TM run on CrFBr2 in Immm, #71, keeping the CrFCl2 lattice finished: largest atomic spin magnetic moment = 2.835 μ_B
r2SCAN+rVV10 run on BaLaFeSnO6 in Pc, #7, keeping the SrLaFeSnO6 lattice finished: largest atomic spin magnetic moment = 4.028 μ_B
DFT (r2SCAN) run on RbMnBiCl6 in P312, #149 finished: largest atomic spin magnetic moment = 4.533 μ_B
PBEsol+SOC run on H4CuO2F2 in C2/m, #12 finished: largest atomic spin magnetic moment = 0.703 μ_B, largest absolute orbital contribution to an atom's magnetic moment = 0.041 μ_B [experiment: ordered moment = 0.8 μB (for Cu, neutron diffraction)]
hybrid DFT (HSE06) run on MnTe in I4/m, #87, keeping the NiTe lattice finished: largest atomic spin magnetic moment = 4.184 μ_B [experiment: unstrained MnTe (NiAs type, P63/mmc): ordered moment = 5 μB (for Mn)]
DFT (r2SCAN) run on C8H32B6CrO2 in P21/c, #14, at 1.5 GPa (remark: not the ground state; doubtful: the cells may be in different spin or electronic states, so their differences needn't come from the stated change) finished: largest atomic spin magnetic moment = 1.960 μ_B
DFT (r2SCAN) run on Li3CuF6 in R3, #146, keeping the Li3AgF6 lattice finished: largest atomic spin magnetic moment = 1.150 μ_B
hybrid DFT (HSE06) run on Ba2CoWO6 in Fm-3m, #225 finished: largest atomic spin magnetic moment = 2.723 μ_B [experiment: ordered moment = 2 μB (for Co, at 2 K, by neutron diffraction, on a powder)]
LDA+SOC run on CdMoF6 in R-3, -1.6% biaxial strain in the (0001) plane finished: largest atomic spin magnetic moment = 1.650 μ_B, largest absolute orbital contribution to an atom's magnetic moment = 0.293 μ_B
DFT (PBEsol) run on SrMnSb2 in P4/nmm finished: largest atomic spin magnetic moment = 3.542 μ_B [experiment: SrMnSb2 (orthorhombic Pnma): ordered moment = 3.8 μB (for Mn, neutron diffraction)]
DFT (PBEsol) run on La2FeCoO6 in R-3 finished: largest atomic spin magnetic moment = 3.356 μ_B
vdW-DF run on C16H28CuN2O2 in C2/c, #15 finished: largest atomic spin magnetic moment = 0.509 μ_B
hybrid DFT (HSE06) run on Ba2PbMnO6 in P-3m1, #164, 120° spin spiral (remark: doubtful: differences from other cells or methods may come from unequal k-meshes, smearings or other settings) finished: largest atomic spin magnetic moment = 2.986 μ_B
vdW-DF2 run on LaV2O6 in C2/m, -1.5% biaxial strain in the (010) plane finished: largest atomic spin magnetic moment = 0.505 μ_B, E_strained − E_unstrained = 2.077 meV atom⁻¹, mean in-plane stress (negative in compression) = -1.235 GPa
LDA+U run on SrBiFeSnO6 in R3, on the lattice of SrBiFeTiO6 finished: largest atomic spin magnetic moment = 4.083 μ_B
GAM run on SrMnSn in P4/nmm, #129, at 2 GPa finished: largest atomic spin magnetic moment = 4.100 μ_B
DFT (PBE) run on Nb3Co4B5C2 in Cmcm, #63 finished: largest atomic spin magnetic moment = 0.000 μ_B
DFT (r2SCAN) run on NaMoIn2F6 in Fm-3m, #225 finished: largest atomic spin magnetic moment = 2.559 μ_B
hybrid DFT (HSE06) run on La2NiO4 in I4/mmm, +1.5% uniaxial strain along [001] (remark: not the ground state) finished: largest atomic spin magnetic moment = 1.718 μ_B [experiment: unstrained La2NiO4 (phase not stated): ordered moment = 1.68 μB (for Ni, neutron diffraction)]
hybrid DFT (HSE06) run on RbOsF6 in R-3m, #166 finished: largest atomic spin magnetic moment = 2.352 μ_B
mBEEF run on rambergite (MnS), at 3 GPa (remark: not the ground state) finished: largest atomic spin magnetic moment = 4.471 μ_B [experiment: MnS (wurtzite, P63mc) at ambient pressure: ordered moment = 5 μB (for Mn)]
DFT (PBEsol) run on Hf3MnPd12 in P4/mmm, #123, +1.5% shear deformation between [001] and [110] (remark: doubtful: the result may have an error that comes from the set-up or the analysis) finished: largest atomic spin magnetic moment = 4.011 μ_B
hybrid DFT (HSE06) run on CmO2 in Fm-3m, #225, under biaxial strain of -0.5% in the (111) plane finished: largest atomic spin magnetic moment = 6.041 μ_B
DFT (PBEsol) run on LaIrNbO6 in P-31c finished: largest atomic spin magnetic moment = 0.605 μ_B